Simulation summary

[HSE06] ScH₂F (space group P4/mmm): computed band gap = 3.76 eV
[PBEsol] TiW2NbO8 (space group Pmmm), +1% uniaxial strain along [010]: computed band gap = 0.00 eV
[HSE06@PBE] ordered In₀.₅Al₁.₅O₃ (space group R3): computed band gap = 5.17 eV
[GW (G0W0@LDA)] ordered Mg₀.₅Hg₀.₅Br₂ (space group P-4m2), on the lattice of MgHgCl4: computed band gap = 3.11 eV
[LDA (VWN)] Al3NP2 (space group P3m1): computed band gap = 0.00 eV
[AM05] RuPd₂NiGe₂ (space group P-4m2): computed band gap = 0.00 eV
[HSE06@PBE] Li₂NbPO₆ (space group R3): computed band gap = 5.12 eV
[HSE06@PBE] Cd2HgS3 (space group Imm2), -2.25% biaxial strain in the (001) plane: computed band gap = 1.42 eV
[PBE0@PBE] ordered GaSe₀.₅S₀.₅ (space group R3m): computed band gap = 2.51 eV
[rev-vdW-DF2] Ba₃ZrTi₂O₉ (space group P4mm), +1.2% uniaxial strain along [100]: computed band gap = 1.82 eV
[LDA] Sn₆SiC₅ (space group Cm), at 2 GPa: computed band gap = 0.00 eV
[PBEsol] ordered Si₀.₂₅Ge₀.₇₅C (space group P-43m), +1% uniaxial strain along [001]: computed band gap = 1.59 eV
[LDA+U] NaKNiF4 (space group I4mm): computed band gap = 2.96 eV
[r2SCAN] PdPtPI (space group P3m1), on the lattice of PdPtAsI: computed band gap = 0.00 eV
[PBE+D3(BJ)] AlB3N4 (space group Pmm2), at 0.5 GPa: computed band gap = 2.22 eV
[r2SCAN] SnWO5 (space group I4mm): computed band gap = 2.60 eV
[HSE06@PBE] ordered ZnS₀.₂₅Se₀.₇₅ (space group Pm): computed band gap = 2.40 eV
[SCAN] InGaPSb (space group P3m1), at 3 GPa: computed band gap = 0.35 eV
[MS2] W₂TeO₉ (space group P4/mmm): computed band gap = 0.57 eV
[PBE] In4Te3 (space group R-3m): computed band gap = 0.00 eV; vs measured: In4Te3 (Pnnm): band gap = 0.48 eV
[PBE+D4] ordered InTe₀.₆S₀.₄ (space group I4/mmm), -3% uniaxial strain along [100]: computed band gap = 0.00 eV
[PBEsol] TiNbSiGe (space group Pmm2), +2% biaxial strain in the (001) plane: computed band gap = 0.00 eV
[PBE] tantala (Ta₂O₅) (space group Cmmm): computed band gap = 2.20 eV; vs measured: Ta2O5 (phase not stated): band gap = 4.0 eV (approximate)
[HSE06@PBE] Mg₂CdZnO₄ (space group P3m1), P3m1 order with 10% unlike pairs: computed band gap = 2.26 eV
[LDA] Na2WO4 (space group Fd-3m): computed band gap = 4.69 eV
[r2SCAN] ordered Si₂.₅Ge₁.₅C (space group I-4m2), +2% biaxial strain in the (001) plane: computed band gap = 0.00 eV
[LDA] Ba₂OTe (space group R-3m), -0.75% biaxial strain in the (11-20) plane: computed band gap = 0.88 eV; vs measured: unstrained Ba2OTe (P4/nmm): optical gap = 3.0 eV (approximate value)
[GW (G0W0@PBE)] HfZrO4 (space group Pmmn): computed band gap = 5.85 eV
[PBE] magnesium metasilicate (MgSiO₃) (space group Pnma): computed band gap = 5.47 eV; vs measured: MgSiO3 (enstatite, Pbca): band gap = 8.8 eV (300 K, normal-incidence specular reflectance)
[HSE06@PBE] LuGa2AlO6 (space group Cm), +1.5% biaxial strain in the (001) plane: computed band gap = 4.14 eV
[AM05] CdZnO2 (space group P3m1), -1% biaxial strain in the (0001) plane: computed band gap = 0.00 eV
[PW91] ordered Ge₀.₂₅Si₀.₇₅O₂ (space group P-4), +1.5% biaxial strain in the (001) plane, other dimensions held: computed band gap = 4.98 eV